Computed values

## BaCu2GaS4 (I-42m), neutral Ga-on-S antisite, 32-atom cell, from the pure elements
DFT (PBEsol) results
defect formation energy: 1.71 eV

## Ru2GeSn (No. 123), neutral Sn vacancy defect, supercell of 32 atoms
r2SCAN meta-GGA results
density of states within about 0.4 eV of the Fermi level: 0.337 states/eV per atom

## Y4AgSeS2 (P2/m), Te substituting for S (site 2 of 2), 1 in 8
r2SCAN meta-GGA results
lattice constant a: 7.041 Å
lattice constant b: 3.995 Å
lattice constant c: 7.099 Å
mean distance from the doped site to its 6 nearest neighbours: 3.010 Å
change in volume per atom: 2.596 %

## HfPdZn2 (No. 216)
DFT (PBEsol) results
density of states within about 0.2 eV of the Fermi level: 0.397 states/eV per atom
mean Fermi velocity: 4.860 10⁵ m/s

## strontium hafnium oxide (No. 63), Mg substitutional on Sr (4-fold site), 1 in every 8 substituted
SOGGA11 results
substitution energy: 2.04 eV

## molybdenum (No. 229), Cd on a lattice site, 1 in every 32 substituted
HISS results
remark: doubtful
density of states within about 0.4 eV of the Fermi level: 0.404 states/eV per atom

## rock-salt neptunium monoarsenide
DFT-LDA results
density of states within about 0.4 eV of the Fermi level: 3.332 states/eV per atom
spin polarisation near the Fermi level: 89.29 %
largest spin moment on one atom: 3.349 μB
observed: ordered moment = 2.5 μB (for Np)

## Mg2AuAg (P4/mmm), Cd substituting for Mg, 1 in 16
DFT (PBEsol) results
density of states within about 0.4 eV of the Fermi level: 0.281 states/eV per atom

## Sc2InAl2N5 (No. 44), neutral Al vacancy defect (site 2 of 2), supercell of 50 atoms
HSE06 hybrid DFT results
remark: doubtful: the moment doesn't fit the electron count, so bands are partly filled on this k-mesh
calculated widest gap near the Fermi level: 1.380 eV
calculated gap between filled and empty levels: 0.000 eV
net spin moment of the cell: 2.75 μB
largest spin moment on one atom: 0.570 μB

## LaCuZnGa2 (I-4m2), neutral Cu-on-Ga antisite, 25-atom cell
HSEsol results
density of states within about 0.4 eV of the Fermi level: 0.394 states/eV per atom

## orthorhombic dicadmium stannate, Pb substitutional on Sn, 1 in every 4 substituted
HSE06 hybrid DFT results
calculated widest gap near the Fermi level: 1.827 eV
calculated gap between filled and empty levels: 1.827 eV

## MoPt2Si3 (No. 26), Co substitutional on Pt (10-fold site), 1 in every 8 substituted
r2SCAN meta-GGA results
substitution energy: 0.78 eV

## Pb3Mn3P2TeO14 (No. 150), neutral antisite Te on the Pb sublattice, supercell of 46 atoms
r2SCAN+rVV10 results
remark: not the ground state
net spin moment of the cell: 30 μB
largest spin moment on one atom: 4.261 μB

## enargite-type Cu3SbS4, Ru substitutional on Sb, 1 in every 4 substituted
r2SCAN meta-GGA results
density of states within about 0.4 eV of the Fermi level: 0.287 states/eV per atom

## EuAgSeF, (101) film, about 11 Å thick, with S for the outermost Se
DFT (PBEsol) results
density of states within about 0.2 eV of the Fermi level: 2.541 states/eV per atom
spin polarisation near the Fermi level: 98.47 %
largest spin moment on one atom: 6.721 μB

## BSe, C substituting for B in a sheet, 1 in 32
DFT (PBEsol) results
work function: 3.37 eV